Simulation summary

Within DFT (r2SCAN), ZnBe<sub>2</sub>Ru in P4/mmm, no. 123 is found to have a total magnetic moment per atom of 0.00 Bohr magnetons per atom.

Within the study of adsorption in HSE06+D4 (starting from r2SCAN's structures), the (001) facet of Cu<sub>3</sub>Pd<sub>4</sub>La<sub>2</sub> in C2/m, no. 12 (slab: large) is found to have a CO adsorption energy (HSE06+D4) of -1.335 eV.

The (010) facet of Ir<sub>3</sub>TiMg<sub>2</sub> in Cmmm, no. 65 was studied in DFT (r2SCAN), where its surface formation energy equals 2.16 J m-2.

Within r2SCAN+U, W18O49 in P2/m is found to have a total magnetic moment per atom of 0.00 Bohr magnetons per atom.

Within hybrid DFT (HSE06), BiLuSrBaO<sub>6</sub> in Pc, no. 7 is found to have a computed E<sub>gap</sub> of 3.43 eV.

Within DFT (r2SCAN), Os<sub>4</sub>Sr<sub>7</sub>O<sub>19</sub> in C2/m, no. 12 is found to have a maximum magnetic moment on an individual atom of 0.93 μ_B, a saturation magnetization of 0.00 T and an abs((N_↑ − N_↓)/(N_↑ + N_↓)) at E<sub>F</sub> of 0.00 %.

BiN<sub>9</sub> in R-3, no. 148 was studied in r2SCAN+rVV10, where its ΔH<sub>f</sub> equals 0.54 eV per atom.

Within r2SCANh, LuGa11Al4P16 in I-42m is found to have a computed E<sub>gap</sub> of 2.34 eV.

AgZnGaSe3 in I-42d was studied in DFT (r2SCAN), where its ΔH<sub>f</sub> equals -0.63 eV per atom.

CsCuSe4 in P212121 was studied in DFT (r2SCAN), where its compression modulus equals 15 GPa.

Within DFT (r2SCAN), β-GaNaO<sub>2</sub> is found to have a compression modulus of 82 GPa.

Within r2SCAN+rVV10, Pd<sub>4</sub>Mg<sub>7</sub>Ca<sub>3</sub> in C2/m, no. 12 is found to have an average volume per atom of 21.6 Å^3/atom.

Within HSE06, with r2SCAN's spin-orbit correction, TlScZrSe5 in Cmcm (light: sun, lifetime: 1, gap: HSE06, bands: semilocal) is found to have a computed bandgap of the PV cell absorber of 1.19 eV.

Within r2SCAN+rVV10, the (120) facet of Te<sub>2</sub>SeO<sub>7</sub> in Pmn2<sub>1</sub>, no. 31 is found to have a surface formation energy of 0.44 J m-2.

Within DFT (r2SCAN), the (-211) facet of Ag<sub>8</sub>HoLa<sub>7</sub>O<sub>16</sub> in P-1, no. 2 is found to have a surface formation energy of 0.58 J m-2.

Ca<sub>2</sub>Ge in Pnma, no. 62 was studied in r2SCAN+rVV10, where its mass per unit volume equals 3.08 g/cm^3, its decomposition energy ΔE<sub>d</sub> (compound minus competing phases) equals -75 meV per atom and its cohesive energy equals 3.56 eV per atom.

Experimentally, AlV2C (P63/mmc) has a shear modulus of 116 GPa (polycrystal, ultrasonic speeds of sound) and a Young's modulus of 277 GPa (polycrystal, ultrasonic speeds of sound). Within DFT (r2SCAN), AlV<sub>2</sub>C MAX phase is found to have a shear modulus μ of 139 GPa and a tensile modulus of 333 GPa.

Within r2SCAN+U, V<sub>8</sub>SrO<sub>18</sub> in P2/c, no. 13 is found to have a compression modulus of 55 GPa.

LaPd2GeSb in P4/nmm was studied in r2SCAN+rVV10, where its compression modulus equals 115 GPa.

Within r2SCAN+U, CrCuSbO<sub>6</sub> in P4<sub>2</sub>nm, no. 102 is found to have an average volume per atom of 10.2 Å^3/atom.

Measurements on Bi2OS2 (P4/nmm) find a band gap of 0.99 eV (tetragonal layered, CeOBiS2 type, powder, diffuse reflectance). Within hybrid DFT (HSE06), Bi<sub>2</sub>OS<sub>2</sub> in P4/nmm, no. 129 is found to have a computed minimum vertical gap between the valence and conduction bands of 1.28 eV and a computed energy gap including spin-orbit interaction of 0.66 eV.

Within HSE06+D3, WScO<sub>4</sub> in P-1, no. 2 is found to have a computed E<sub>gap</sub> of 2.06 eV.

Within r2SCAN+rVV10, Hf2SiAsTe2 in P-4m2 is found to have a total magnetic moment per atom of 0.00 Bohr magnetons per atom.

Within DFT (r2SCAN), InAg<sub>4</sub> in I4/m, no. 87 is found to have a computed E<sub>gap</sub> of 0.00 eV.